Computed values

| formula | space group | case | functional | remark | result | measured |
|---|---|---|---|---|---|---|
| ZnGeN2 | R-3m | - | DFT (PBE) | - | C13 82.85 GPa; C33 407.2 GPa; C44 71.74 GPa; polycrystalline Poisson's ratio ν (Hill average) 0.260; longitudinal acoustic velocity (polycrystalline average) 7.048 km/s; shear sound speed (polycrystalline) 4.011 km/s | - |
| FeInNP | Pmm2, No. 25 | +1.5% equibiaxial strain in (001) | DFT (PBEsol) | - | electronic density of states near the Fermi level (within about 0.2 eV) 0.559 states/eV per atom; mean magnitude of the group velocity on the Fermi surface 3.537 10⁵ m/s; strain energy per atom 4.746 meV atom⁻¹; direction-averaged in-plane stress σip (positive for tension) 3.116 GPa | - |
| Sn3ZnO4 | I4mm, No. 107 | - | HSEsol | - | theoretical bandgap 1.89 eV | - |
| TiZr3Hf3N7 | I4mm, No. 107 | -2.4% equibiaxial strain in (100) | DFT (PBE) | - | volume 11.3 Å^3/atom | - |
| HfNbO4 | Cmmm, No. 65 | external pressure of 8 GPa | DFT (PBEsol) | - | unit cell dimension a 6.706 angstrom; b 6.823 angstrom; lattice constant c 3.070 angstrom; calculated density 7.928 g/cm^3; average nearest-neighbor distance 2.024 angstrom; ⟨dNN⟩ (Nb site, 6-fold coordination) 2.034 angstrom | - |
| Zn2CrTe3 | Imm2, No. 44 | - | WC | - | electronic density of states near the Fermi level (within about 0.2 eV) 0.419 states/eV per atom; spin polarisation near the Fermi level 100 %; maximum local spin moment 3.386 μ_B | - |
| GeSb2Se4 | I-4m2 | - | DFT (LDA) | - | volume 25.7 Å^3/atom | - |
| Zn3SiO5 | P4/nmm | -1% biaxial strain in the (001) plane | PBE0@PBE | - | theoretical Eg^dir 4.253 eV | - |
| Al4Mn3O6F6 | I-43m, No. 217 | - | PBE+U | - | maximum local spin moment 4.620 μ_B | - |
| Sr2TiFeO6 | Fm-3m | +3% uniaxial strain along [110] | vdW-DF2 | doubtful | electronic density of states near the Fermi level (within about 0.2 eV) 0.206 states/eV per atom; spin polarisation near the Fermi level 47.56 %; maximum local spin moment 3.152 μ_B | - |
| CaZnGeBi2 | P-6m2, No. 187 | - | rev-vdW-DF2 | - | volume 30.5 Å^3/atom | - |
| rubidium auride | Pm-3m, No. 221 | -1.5% equibiaxial strain in (001) | PBE0 | - | theoretical bandgap 0.81 eV | - |
| wurtzite gallium arsenide | P63mc, No. 186 | - | GFN1-xTB (tight binding) | - | softest optical mode frequency at q = 0 (negative if unstable) 46.98 cm⁻¹ | - |
| tetragonal hafnium oxide | - | uniaxial strain ε = +1% along [001] | DFT (PBE) | - | volume 11.3 Å^3/atom | unstrained HfO2 (P21/c): volume 11.53 Å³/atom (diffraction) |
| WNb3O8 | Cmmm, No. 65 | -1% equibiaxial strain in (010) | PET-OMat-S (machine-learned potential) | - | volume 12.2 Å^3/atom | - |
| TaTiSi2 | Pmm2, No. 25 | - | MACE-MPA-0 (machine-learned potential) | - | ΔHf -0.37 eV atom⁻¹ | - |
| Co3ZrB2 | P6/mmm, No. 191 | uniaxial strain ε = +1% along [11-20] | DFT (PBEsol) | without LO-TO splitting | highest-frequency Γ mode without LO–TO splitting 678 cm⁻¹ | - |
| WVN2 | Pmm2, No. 25 | - | DFT (PBE) | - | electronic density of states near the Fermi level (within about 0.2 eV) 0.476 states/eV per atom; mean magnitude of the group velocity on the Fermi surface 4.001 10⁵ m/s | - |
| InAu2 | P63/mmc, No. 194 | - | DFT (PBE) | - | ΔHf -0.09 eV atom⁻¹ | - |
| Hf2GeO6 | P-3m1, No. 164 | - | DFT (PBEsol) | - | volume 10.1 Å^3/atom | - |
| Ni2Pt3Fe5 | P4/mmm, No. 123 | external pressure of 2.5 GPa | DFT (PBEsol) | - | theoretical bandgap 0.00 eV | - |
| CrTaCN | Pmm2, No. 25 | - | SevenNet-0 (machine-learned potential) | without LO-TO splitting | highest-frequency Γ mode without LO–TO splitting 575 cm⁻¹ | - |
| AlMo4Mg | C2/m, No. 12 | -1.2% equibiaxial strain in (001) | DFT (PBE) | - | electronic density of states near the Fermi level (within about 0.2 eV) 0.787 states/eV per atom | - |
| MgPbS2 | R3m, No. 160 | - | rev-vdW-DF2 | doubtful: the cell is unstable against strain in DFT | C11 47.51 GPa; C12 38.68 GPa; C13 29.46 GPa; C33 72.29 GPa; C44 -30.70 GPa | - |